First-principles data

- ordered Hf0.4Ti0.6N (C2/m), +0.75% axial strain in the [001] direction: r²SCAN atomic volume 10.5 Å³/atom
- B20 cobalt monogermanide (P213): RPBE atomic volume 12.8 Å³/atom
- DyNiPb4 (Cmcm): GGA-PBE atomic volume 26.6 Å³/atom
- Ti2NbN3 (Pmmm): GGA-PBEsol atomic volume 9.7 Å³/atom
- SiGe (Pmna): GFN1-xTB (tight binding) atomic volume 23.0 Å³/atom
- ZrVSiGe (Pm): PET-MAD-S 1.6 (machine-learned potential) atomic volume 16.0 Å³/atom
- ε-tantalum nitride (P-62m), +1.6% axial strain in the [0001] direction: GGA-PBEsol atomic volume 11.3 Å³/atom; vs experimental value: unstrained TaN (P-62m): volume 11.34 Å³/atom (diffraction)
- SrY2Si2 (P4mm): SevenNet-0 (machine-learned potential) (remark: doubtful: it relaxed to a cell whose proportions differ from the given one's by over 8%) atomic volume 36.1 Å³/atom
- SnGe2N4 (Imma), (001) biaxial strain, ε = -0.75%: GGA-PBE atomic volume 11.3 Å³/atom
- ordered PtGe0.5Si0.5 (Pm), at p = 4 GPa: GGA-PBEsol atomic volume 15.2 Å³/atom
- LaYS3 (lanthanum yttrium sulfide) (P3m1): MACE-MPA-0+D3(BJ) (machine-learned potential) atomic volume 24.5 Å³/atom
- K2NaCl3 (P-3m1), (0001) biaxial strain, ε = -2.4%: GGA-PBE atomic volume 28.2 Å³/atom